Computed values

Experimentally, KOs2O6 (Fd-3m) has a = 10.086 Å (diffraction). beta-pyrochlore KOs$_2$O$_6$ was studied in B3LYP, where its lattice constant a equals 10.159 Å.
Measurements on CeOs4P12 (Im-3) find a = 8.063 Å (filled skutterudite, LaFe4P12 type). Within LAK, CeOs4P12 (Im-3) is found to have a lattice constant a of 8.123 Å.
In the lab, PbCuAsS3 (Pmn21) shows a = 7.634, b = 8.076, c = 8.737 Å (diffraction, on the paper's own axes). Within r²SCAN+rVV10, PbCuAsS$_3$ (Pmn2$_1$, no. 31) is found to have a lattice constant a of 7.597 Å, a unit-cell edge length b of 8.057 Å and a c-axis lattice parameter of 8.775 Å.
Experimentally, BiFeO3 (R3c) has a = 5.58, c = 13.872 Å (295 K, diffraction). Within r²SCANh, R-phase BiFeO$_3$ is found to have a lattice constant a of 5.568 Å and a c-axis lattice parameter of 13.874 Å.
Measurements on CoCO3 (R-3c) find a = 4.658, c = 14.958 Å (calcite type (cobalticalcite), 299 K, X-ray diffraction). calcite-type CoCO$_3$ was studied in PBEsol, where its lattice constant a equals 4.616 Å and its c-axis lattice parameter equals 14.634 Å.
When MnNiSb (F-43m) is measured, a = 5.927 Å. Within optB86b-vdW, half-Heusler MnNiSb (F$\bar{4}$3m, no. 216) is found to have a lattice constant a of 5.869 Å.
Experimentally, NbN (Fm-3m) has a = 4.38 Å (B1 (rock-salt)). NbN (Fm-3m) was studied in LAK, where its lattice constant a equals 4.450 Å.
Within HSE06, Ba2TiO4 (P21/c) is found to have a lattice constant a of 6.162 Å, a unit-cell edge length b of 7.677 Å, a c-axis lattice parameter of 11.869 Å and a β of 117.38 degrees.
In experiments on HfRu (Pm-3m), a = 3.233 Å (diffraction). Within r²SCANh, CsCl-type HfRu is found to have a lattice constant a of 3.228 Å.
Measurements on Mn2Mo3O8 (P63mc) find a = 5.801, c = 10.273 Å (298 K, X-ray powder diffraction). Mn$_2$Mo$_3$O$_8$ (P6$_3$mc, no. 186) was studied in AM05, where its lattice constant a equals 5.758 Å and its c-axis lattice parameter equals 10.129 Å.
Within r²SCAN+D3, Na2CdGe2S6 (Cc) is found to have a lattice constant a of 7.222 Å, a unit-cell edge length b of 12.607 Å, a c-axis lattice parameter of 11.547 Å and a β of 98.49 degrees.
Experiment gives RbSb (P212121) a = 7.197, b = 7.315, c = 12.815 Å (diffraction, on the paper's own axes). Within r²SCAN0, RbSb (P2$_1$2$_1$2$_1$, no. 19) is found to have a lattice constant a of 7.187 Å, a unit-cell edge length b of 7.409 Å and a c-axis lattice parameter of 12.872 Å.
Experimentally, HfTe2 (P-3m1) has a = 3.951, c = 6.658 Å. 1T-HfTe$_2$ (P$\bar{3}$m1, no. 164) was studied in revPBE+D3, where its lattice constant a equals 3.854 Å and its c-axis lattice parameter equals 6.476 Å.
Experimentally, TiAg (P4/nmm) has a = 2.903 Å. Within rVV10, B11 TiAg is found to have a lattice constant a of 2.928 Å and a c-axis lattice parameter of 8.241 Å.
CaTaO$_2$N (Pmc2$_1$, no. 26) was studied in PBEsol, where its lattice constant a equals 7.761 Å, its unit-cell edge length b equals 5.532 Å and its c-axis lattice parameter equals 5.648 Å.
Within r²SCAN+D3, Rb$_2$TeI$_6$ (Fm$\bar{3}$m, no. 225) is found to have a lattice constant a of 11.627 Å.
Experiment gives ZnAs (Pbca) a = 5.679, b = 7.277, c = 7.559 Å (powder, X-ray diffraction, on the paper's own axes). Within vdW-DF2, CdSb-type ZnAs is found to have a lattice constant a of 7.206 Å, a unit-cell edge length b of 7.252 Å and a c-axis lattice parameter of 7.231 Å.
Experimentally, Zn2SiO4 (R-3) has a = 13.948, c = 9.315 Å (diffraction). Zn$_2$SiO$_4$-I was studied in r2SCAN, where its lattice constant a equals 13.942 Å and its c-axis lattice parameter equals 9.289 Å.
When K2S (Fm-3m) is measured, a = 7.35 Å (CaF2 type). Within RPBE, antifluorite K$_2$S is found to have a lattice constant a of 7.624 Å.
In experiments on ScRh (Pm-3m), a = 3.204 Å (diffraction). Within PBE0, B2 ScRh is found to have a lattice constant a of 3.206 Å.
Experimentally, Na2ZnSn2S6 (Fdd2) has a = 12.951, b = 23.58, c = 7.285 Å (293 K, diffraction, on the paper's own axes). Within HSE06, Na$_2$ZnSn$_2$S$_6$ (Fdd2, no. 43) is found to have a lattice constant a of 13.025 Å, a unit-cell edge length b of 23.853 Å and a c-axis lattice parameter of 7.407 Å.
Experiment gives LaH2 (Fm-3m) a = 5.663 Å (cubic, 0 K). Within PBEsol, fluorite-type LaH$_2$ is found to have a lattice constant a of 5.595 Å.
Experiment gives PrAs (Fm-3m) a = 5.997 Å (NaCl type). Within r²SCAN0, PrAs (Fm-3m) is found to have a lattice constant a of 6.090 Å.
Within HSE06+D3, TeCl4 (C2/c) is found to have a lattice constant a of 16.782 Å, a unit-cell edge length b of 10.406 Å, a c-axis lattice parameter of 14.979 Å and a β of 116.83 degrees.